First-principles data

When a substitutional Co impurity at the Pt site in TaPt [P4/nmm, No. 129] (1 in every 16 substituted) is calculated with HSE06 hybrid DFT (remark: doubtful: it includes the strain energy of another functional's geometry), the energy of substitution is 2.14 eV. We ran vdW-DF2 on a substitutional Sn impurity at the In site (site 1 of 4) in Mg₂In₉Ga [P4/mmm, No. 123] (doped with 11.1% tin) and found that its DOS within ~0.4 eV of EF is 0.509 states/eV per atom. When a neutral missing Y atom (site 2 of 2) in Y₃Sc₄N₇ [R3̄m, No. 166] (42-atom supercell) is calculated with HSE06 hybrid DFT (remark: doubtful: the moment doesn't fit the electron count, so bands are partly filled on this k-mesh), the calculated largest eigenvalue gap in the neighborhood of the Fermi level is 1.016 eV, the calculated energy separation between the highest filled and lowest empty states is 0.000 eV, the net spin magnetisation per cell is 2.5 μ_B and the maximum spin magnetic moment on a single atom is 0.344 μ_B. When cubic Laves phase TiCo₂ is calculated with DFT-LDA, the DOS within ~0.4 eV of EF is 1.418 states/eV per atom. We ran r2SCAN meta-GGA on a neutral Fe vacancy in FePd2Ni5 [Pbam] (32-atom cell, from the pure elements) and found that its defect formation energy is 1.81 eV. When wurtzite InN [P63mc] is calculated with HSE06 hybrid DFT, the calculated band gap Eg is 0.69 eV. Experimentally, it has a band gap of 0.7 eV (photoluminescence). We ran N12 on Mg2C3 [C2/m] and found that its formation energy from the elements is 0.29 eV per atom. In the lab, Mg2C3 (hexagonal) shows a formation enthalpy of 79.5 kJ/mol (298.15 K). When the La₂Ni₂Zn (100) surface [Immm, No. 71] (film 4.3 angstroms in thickness) is calculated with r2SCAN meta-GGA, the DOS within ~0.2 eV of EF is 1.169 states/eV per atom. We ran DFT-LDA on a substitutional Cd impurity at the Ga site in silver gallium selenide [P4̄m2, No. 115] (1 in every 8 substituted) (remark: doubtful: it includes the strain energy of another functional's geometry) and found that its energy of substitution is 0.58 eV. We ran DFT (PBEsol) on Y substituting for In in zinc-blende InSb [F-43m] (1 in 16) and found that its calculated energy separation between the highest filled and lowest empty states is 0.000 eV. We ran DFT (PBEsol) on Mg₂Ir₃Sb [P3̄m1, No. 164] (remark: doubtful: the average over energy may be far from the value at the Fermi level itself, and can even change the other way) and found that its DOS within ~0.2 eV of EF is 0.483 states/eV per atom. We ran DFT (PBEsol) on Pt substituting for Pd (site 1 of 2) in Hf5Pd3 [P4/mmm] (1 in 12) and found that its energy of substitution is -0.76 eV. We ran r²SCAN+D3(BJ) on a substitutional Ir impurity at the Al site in FeSi-type PtAl (1 in every 32 substituted) and found that its DOS within ~0.4 eV of EF is 0.251 states/eV per atom. We ran r2SCAN meta-GGA on a substitutional Ag impurity at the Mg site (site 1 of 2) in Mg₃HfAu₄ [P4/mmm, No. 123] (1 in every 12 substituted) and found that its DOS within ~0.4 eV of EF is 0.438 states/eV per atom. We ran r2SCAN meta-GGA on Hf3Au4 [I4/mmm] (remark: doubtful) and found that its c-axis lattice parameter is 21.44 Å and its mean distance to the closest neighbouring atom is 2.873 Å. When a slab model of the (001) surface of LiCaAs (around 8 Å in thickness) is calculated with DFT-LDA, the E_vac − E_CBM is 2.08 eV. We ran HISS on Nb₂Te [C2/m, No. 12] and found that its DOS within ~0.4 eV of EF is 0.450 states/eV per atom. When a neutral missing Al atom (site 5 of 5) in Pt₂Cu₄Al₉ [R3, No. 146] (30-atom supercell) is calculated with r²SCAN+D3(BJ), the DOS within ~0.4 eV of EF is 0.187 states/eV per atom. When YPt₂Ge₂ [P4/nmm, No. 129] is calculated with DFT (PBEsol), the frequency of the lowest Γ-point optical mode (negative values denote imaginary frequencies) is 48.42 1/cm. We ran AM05 on the V₇Ru (100) surface [I4/mmm, No. 139] (film 10.5 angstroms in thickness) and found that its DOS within ~0.2 eV of EF is 1.148 states/eV per atom. We ran SevenNet-0 (machine-learned potential) on CoNi₃Au₂Cu₂N₂ [Fmmm, No. 69] and found that its bulk modulus B0 is 151 GPa. When a slab model of the (001) surface of TiMoAl₄ (film thickness ca. 12 Å, Miller indices {001} referred to the underlying tetragonal lattice) is calculated with rev-vdW-DF2, the vacuum work function is 4.43 eV. When Ta₄Nb₂Mo [Cmmm, No. 65] is calculated with DFT (PBEsol), the longitudinal acoustic velocity (polycrystalline average) is 4.475 km/s, the shear sound speed (polycrystalline) is 1.917 km/s and the θD from elastic constants is 247.4 K. We ran r2SCAN meta-GGA on P substituting for Se in a sheet of SnSe2 (1 in 24) and found that its lattice parameter along the a axis is 3.822 Å, its thickness t measured between outermost atomic centres is 3.247 Å, its ⟨d⟩ from the doped site to its 3 NNs is 2.598 Å and its per-atom area change ΔA/A0 is -0.679 %.